Calculated properties

| compound | space group | system | experiment | method | remark | result |
|---|---|---|---|---|---|---|
| gamma titanium monoaluminide | - | - | - | optB88-vdW | - | density of states within about 0.2 eV of the Fermi energy 0.907 states/eV per atom; average Fermi velocity 3.638 10⁵ m/s; direction-averaged Drude plasma frequency 4.813 eV; free-carrier plasma energy in the ab plane 5.020 eV; ω_p ∥ c 4.371 eV; product of resistivity and electron mean free path, averaged over directions 8.893 10⁻¹⁶ Ω m² |
| hexagonal close-packed elemental lithium | - | - | Li (bcc, Im-3m): Young's modulus = 11.5 GPa; Li (phase not stated): shear modulus = 4.24 GPa (83 K) | GGA-PBEsol | - | density of states within about 0.2 eV of the Fermi energy 0.492 states/eV per atom; average Fermi velocity 7.660 10⁵ m/s; Hill-averaged shear modulus G_H 5.73 GPa; modulus of elasticity (Hill average) 15.09 GPa; c11 23.26 GPa; c12 13.49 GPa |
| Pt | Fm-3m | - | shear modulus = 60.9 GPa (fcc), Young's modulus = 170 GPa (polycrystal, wire), C11 = 346.7 GPa (single crystal, 300 K), C12 = 251 GPa (cubic, single crystal, 298 K) | GGA-PBEsol | - | density of states within about 0.2 eV of the Fermi energy 1.764 states/eV per atom; average Fermi velocity 4.378 10⁵ m/s; Hill-averaged shear modulus G_H 64.83 GPa; modulus of elasticity (Hill average) 180.9 GPa; c11 358.3 GPa; c12 253.6 GPa |
| L10 PdAg | P4/mmm | - | - | GGA-PBE | - | density of states within about 0.2 eV of the Fermi energy 0.422 states/eV per atom; average Fermi velocity 7.306 10⁵ m/s |
| RuCuTi2 | P4/mmm | - | - | PW91 | - | density of states within about 0.2 eV of the Fermi energy 0.988 states/eV per atom; average Fermi velocity 2.598 10⁵ m/s |
| B2 LuAu | No. 221 | - | - | r²SCAN | - | density of states within about 0.2 eV of the Fermi energy 0.462 states/eV per atom; average Fermi velocity 7.753 10⁵ m/s; Hill-averaged shear modulus G_H 42.90 GPa; modulus of elasticity (Hill average) 113.4 GPa; c11 157.0 GPa; c12 80.50 GPa |
| Ti-Ga compound TiGa₃ | No. 123 | - | - | LDA | - | density of states within about 0.2 eV of the Fermi energy 0.659 states/eV per atom; average Fermi velocity 4.584 10⁵ m/s |
| C15 LaRh₂ | - | keeping the LaPt₂ lattice | - | r²SCAN | doubtful | density of states within about 0.2 eV of the Fermi energy 0.523 states/eV per atom |
| CaCu5-type LaCu₅ | No. 191 | - | - | LDA | - | density of states within about 0.2 eV of the Fermi energy 0.658 states/eV per atom |
| AgCuAl | F-43m | on the lattice of RuCuAl | - | GGA-PBEsol | - | density of states within about 0.2 eV of the Fermi energy 0.354 states/eV per atom; average Fermi velocity 12.07 10⁵ m/s |
| boron monophosphide | No. 187 | - | - | GGA-PBEsol | - | density of states within about 0.2 eV of the Fermi energy 0.305 states/eV per atom; average Fermi velocity 14.26 10⁵ m/s; energy relative to zinc blende 1225 meV/atom |
| L12 NbIr₃ | - | - | - | SCAN | - | density of states within about 0.2 eV of the Fermi energy 0.326 states/eV per atom; average Fermi velocity 6.750 10⁵ m/s |
| Ni-Cu-Pt compound NiCu₂Pt | No. 216 | - | - | LDA | - | density of states within about 0.2 eV of the Fermi energy 1.017 states/eV per atom; average Fermi velocity 2.086 10⁵ m/s; maximum atom-resolved spin moment 0.000 Bohr magnetons; spin polarization P close to the Fermi level -38.85 % |
| tungsten ruthenium germanide (WRuGe₂) | No. 225 | - | - | GGA-PBEsol | - | density of states within about 0.2 eV of the Fermi energy 1.112 states/eV per atom; average Fermi velocity 3.559 10⁵ m/s; Hill-averaged shear modulus G_H 47.06 GPa; modulus of elasticity (Hill average) 132.0 GPa; c11 332.7 GPa; c12 170.2 GPa |
| gold | - | under biaxial strain of +1% in the (001) plane | unstrained Au (Fm-3m): plasma energy = 8.7 eV, plasma energy = 9.03 eV (Drude fit by eye to infrared optical constants), plasma energy = 8.6 eV (Drude fit to optical data) | LDA | - | density of states within about 0.2 eV of the Fermi energy 0.285 states/eV per atom; average Fermi velocity 13.35 10⁵ m/s; direction-averaged Drude plasma frequency 8.890 eV; free-carrier plasma energy in the ab plane 8.891 eV; ω_p ∥ c 8.888 eV; product of resistivity and electron mean free path, averaged over directions 8.385 10⁻¹⁶ Ω m² |
| β-brass (CuZn) | Pm-3m | - | - | LDA | - | density of states within about 0.2 eV of the Fermi energy 0.232 states/eV per atom; average Fermi velocity 13.90 10⁵ m/s |
| B11 ZrAg | P4/nmm | at 12 GPa | - | LDA | - | density of states within about 0.2 eV of the Fermi energy 0.522 states/eV per atom; average Fermi velocity 5.342 10⁵ m/s |
| yttrium dialuminide | No. 227 | - | - | LDA | - | density of states within about 0.2 eV of the Fermi energy 0.643 states/eV per atom |
| β-elemental tin | - | under biaxial strain of -1.6% in the (001) plane | - | LDA | - | density of states within about 0.2 eV of the Fermi energy 0.453 states/eV per atom; average Fermi velocity 12.91 10⁵ m/s |
| TaZr2NbN4 | P-6m2 | - | - | LDA | - | density of states within about 0.2 eV of the Fermi energy 0.359 states/eV per atom |
| AlB2-type titanium diboride | No. 191 | +2.4% [11̄00] uniaxial strain | - | GGA-PBEsol | - | density of states within about 0.2 eV of the Fermi energy 0.122 states/eV per atom; direction-averaged Drude plasma frequency 3.407 eV; product of resistivity and electron mean free path, averaged over directions 25.12 10⁻¹⁶ Ω m²; energy difference ΔE with respect to the unstrained lattice 9.397 meV/atom; applied uniaxial stress (σ > 0 for tension) 14.76 GPa |
| Hf₂CN | No. 164 | - | - | PW91 | - | density of states within about 0.2 eV of the Fermi energy 0.287 states/eV per atom; average Fermi velocity 5.517 10⁵ m/s |
| titanium molybdenum nitride (TiMoN₂) | No. 194 | - | - | r2SCAN+SOC | - | density of states within about 0.2 eV of the Fermi energy 0.593 states/eV per atom |
| B2 ZrOs | - | - | - | LDA | - | density of states within about 0.2 eV of the Fermi energy 0.247 states/eV per atom |
| hafnium nickel silicide (HfNi₂Si₂) | No. 139 | - | - | r²SCAN | - | density of states within about 0.2 eV of the Fermi energy 0.490 states/eV per atom |
| fcc titanium | - | - | Ti (P63/mmc): plasma energy = 2.52 eV (Drude fit by eye to infrared optical constants) | LDA | - | density of states within about 0.2 eV of the Fermi energy 1.592 states/eV per atom; average Fermi velocity 3.762 10⁵ m/s; direction-averaged Drude plasma frequency 6.359 eV; product of resistivity and electron mean free path, averaged over directions 4.969 10⁻¹⁶ Ω m² |
| lithium nickel silicide (LiNi₂Si) | No. 225 | - | - | r2SCAN+rVV10 | - | density of states within about 0.2 eV of the Fermi energy 0.567 states/eV per atom; average Fermi velocity 5.189 10⁵ m/s |
| Ti-W-Ru-Cu compound TiWRuCu | No. 99 | - | - | GGA-PBE | - | density of states within about 0.2 eV of the Fermi energy 0.466 states/eV per atom; average Fermi velocity 3.712 10⁵ m/s |
| niobium boride (Nb₂B) | No. 164 | keeping the Nb₂C lattice | - | r²SCAN | - | density of states within about 0.2 eV of the Fermi energy 0.577 states/eV per atom; average Fermi velocity 4.390 10⁵ m/s; direction-averaged Drude plasma frequency 4.903 eV; free-carrier plasma energy in the ab plane 5.396 eV; ω_p ∥ c 3.726 eV; product of resistivity and electron mean free path, averaged over directions 9.868 10⁻¹⁶ Ω m² |
| niobium vanadium nitride (NbVN₂) | No. 187 | - | - | r2SCAN+rVV10 | - | density of states within about 0.2 eV of the Fermi energy 0.127 states/eV per atom |
| hexagonal tungsten monocarbide | - | - | - | revPBE | - | density of states within about 0.2 eV of the Fermi energy 0.144 states/eV per atom; direction-averaged Drude plasma frequency 3.076 eV; free-carrier plasma energy in the ab plane 3.083 eV; ω_p ∥ c 3.061 eV; product of resistivity and electron mean free path, averaged over directions 27.65 10⁻¹⁶ Ω m²; in-plane ρλ product 26.39 10⁻¹⁶ Ω m² |
| ordered TiTa₀.₅Nb₀.₅C₂ | No. 123 | - | - | optB88-vdW | - | density of states within about 0.2 eV of the Fermi energy 0.311 states/eV per atom |